Simulation summary

With r2SCAN meta-GGA, we obtain for Cu2 S3 Si1 in Imm2 a shear modulus of 38 GPa and a Young's modulus of 101 GPa. Calculations on B3 Be1 Ir1 in Pmn2_1 with DFT (PBEsol) yield a shear modulus of 203 GPa and a Young's modulus of 493 GPa. With r2SCAN meta-GGA, we obtain for Hf2Mn3Ir in R-3m a shear modulus of 89 GPa and a Young's modulus of 220 GPa. Calculations on Ba4SrO4 in I4mm with r2SCAN meta-GGA yield a shear modulus of 28 GPa and a Young's modulus of 67 GPa. Calculations on In3 Pb3 Zn1 in P4/nmm with r2SCAN meta-GGA yield a shear modulus of 9 GPa and a Young's modulus of 25 GPa. With r²SCAN+U, we obtain for Ba1 Cu2 O10 Pt1 Sr2 Y2 in Cm a shear modulus of 52 GPa and a Young's modulus of 135 GPa. With r2SCAN meta-GGA, we obtain for Ge1 Mo1 Nb1 Si3 in P4mm a shear modulus of 160 GPa and a Young's modulus of 373 GPa. With r²SCAN+U, we obtain for K1 O6 Sb2 Ta1 in Pa-3 a shear modulus of 37 GPa and a Young's modulus of 95 GPa. Calculations on Br2 Mg1 in P-3m1 with r²SCAN+rVV10 yield a shear modulus of 12 GPa and a Young's modulus of 31 GPa. Calculations on KBeAlAsP in Imm2 with r²SCAN+rVV10 yield a shear modulus of 26 GPa and a Young's modulus of 66 GPa. Calculations on B2 ScRh with r2SCAN meta-GGA yield a shear modulus of 63 GPa and a Young's modulus of 167 GPa. With r²SCAN+rVV10, we obtain for Mg1 Pb4 Se5 in I4 a shear modulus of 27 GPa and a Young's modulus of 70 GPa. With r²SCAN+rVV10, we obtain for Cd1 O3 Te1 in Pbca a shear modulus of 14 GPa and a Young's modulus of 38 GPa. With r2SCAN meta-GGA, we obtain for HfIrSn in F-43m a shear modulus of 49 GPa. Calculations on La1 S1 Se1 in P2_1/c with r2SCAN meta-GGA yield a shear modulus of 40 GPa and a Young's modulus of 101 GPa. Calculations on Fe1 Mg2 Nb2 O8 in C2/c with r²SCAN+U yield a shear modulus of 62 GPa and a Young's modulus of 163 GPa. Calculations on Cu1 O4 Re1 in Cmcm with r²SCAN+U yield a shear modulus of 15 GPa and a Young's modulus of 39 GPa. With r²SCAN+rVV10, we obtain for Li2 O1 Sc2 in Fd-3m a shear modulus of 16 GPa and a Young's modulus of 44 GPa. With r²SCAN+U, we obtain for Cr1 O4 Ta1 in P4_2/n a shear modulus of 40 GPa and a Young's modulus of 108 GPa. In experiments on Cr1 O4 Ta1 (alloy, P42/mnm), the shear modulus is 107 GPa and the Young's modulus is 268 GPa. With r2SCAN meta-GGA, we obtain for Cr1 N2 Ti1 in I4_1/amd a shear modulus of 189 GPa and a Young's modulus of 461 GPa. With r2SCAN meta-GGA, we obtain for KNa4Ca4V4O16F in I-4 a shear modulus of 31 GPa and a Young's modulus of 79 GPa. With r2SCAN meta-GGA, we obtain for Li6 Mo1 O6 in R-3 a shear modulus of 47 GPa and a Young's modulus of 117 GPa. With r2SCAN meta-GGA, we obtain for Li2 S3 Ti1 in C2/m a shear modulus of 37 GPa and a Young's modulus of 90 GPa. Calculations on B1 Co2 Ni1 in Pnma with r2SCAN meta-GGA yield a shear modulus of 92 GPa and a Young's modulus of 245 GPa. Calculations on Ge1 Li1 Na1 P2 in P2/m with r2SCAN meta-GGA yield a shear modulus of 25 GPa and a Young's modulus of 62 GPa. Calculations on Cs2 Hg2 Te4 Zn1 in Ibam with r²SCAN+rVV10 yield a shear modulus of 10 GPa and a Young's modulus of 26 GPa. Calculations on As1 Cs1 Ga2 O9 Rb1 Ta1 in P2_1 with r2SCAN meta-GGA yield a shear modulus of 36 GPa and a Young's modulus of 90 GPa. With r2SCAN meta-GGA, we obtain for As4 Mg1 Si2 Zn1 in I-4 a shear modulus of 39 GPa and a Young's modulus of 98 GPa. With r2SCAN meta-GGA, we obtain for Ga1 La2 O7 Sb1 in Imma a shear modulus of 80 GPa and a Young's modulus of 208 GPa. Calculations on Be3 Ni2 Si1 in R-3m with r2SCAN meta-GGA yield a shear modulus of 80 GPa and a Young's modulus of 208 GPa. Calculations on Ge1 Li2 Se3 in Imm2 with r²SCAN+rVV10 yield a shear modulus of 10 GPa and a Young's modulus of 27 GPa. With r²SCAN+rVV10, we obtain for Lu1 Po3 Sb1 in Pnma a shear modulus of 12 GPa and a Young's modulus of 30 GPa.